Calculated properties

DFT-PBE gives In2La2BaS7 in Pbam, orthorhombic an energy of formation of -1.55 eV per atom.
revPBE+D3 gives perovskite TiYO3 in Pnma, orthorhombic an elastic constant C33 of 288 GPa, an elastic constant C44 of 68.5 GPa and an elastic constant C66 of 98.4 GPa.
BLYP gives β-cadmium tellurite a lattice constant a of 7.927 Å, a lattice constant b of 14.811 Å and a lattice constant c of 11.537 Å. Experimentally, it has a = 7.458, b = 14.522, c = 11.046 Å (293 K, diffraction, on the paper's own axes).
DFT-r2SCAN gives mullite-type Mn2BiO5 a bulk modulus of 149 GPa. In experiments on it, the bulk modulus is 138 GPa (synchrotron powder XRD in diamond anvil cell).
r²SCAN+D4 gives beta-ruthenium tetraphosphide a calculated least direct gap of 1.51 eV. In experiments on it, the band gap is 0.64 eV (h, triclinic, powder, 400 to 550 K, thermal gap, twice the resistivity activation energy, resistivity vs temperature).
DFT-r2SCAN predicts that clathrate-I Au3Ba4Ge20 has an energy of formation of -0.36 eV per atom.
revPBE+D3 predicts that α-quartz germanium dioxide in P3_121, trigonal has a calculated band gap of 3.35 eV. As measured, it has a band gap of 6.6 eV (hexagonal, quartz type).
vdW-DF-cx gives hcp zinc in P6_3/mmc, hexagonal a longitudinal speed of sound of 4.27 km/s, a transverse speed of sound of 2.43 km/s and a Debye temperature of 319 K. In experiments on it, the longitudinal speed of sound is 4170 m/s (298 K, rolled), the transverse speed of sound is 2.41 km/s (polycrystal, 293 K) and the Debye temperature is 327 K (hcp).
vdW-DF-cx predicts that BaB6 in Pm-3m has a calculated band gap of 0.00 eV.
rVV10 predicts that C40 CrSi2 in P6222 has a calculated band gap of 0.35 eV. In the lab, CrSi2 (P6222) shows a band gap of 0.3 eV (approximate value).
RPBE gives γ-copper(I) iodide in F-43m, cubic a longitudinal speed of sound of 3.05 km/s, a transverse speed of sound of 1.62 km/s and a Debye temperature of 172 K. As measured, CuI (F-43m) has a longitudinal speed of sound of 2.797 km/s (zincblende, single crystal, 300 K, Hill average of single-crystal constants, ultrasonic pulse) and a Debye temperature of 181 K (zincblende).
vdW-DF2 predicts that FeV2O4 in Fd-3m has a net moment of 0.00 μB per atom. Measurements on FeV2O4 (Fd-3m) find a saturation moment per atom of 0.151 μB (spinel).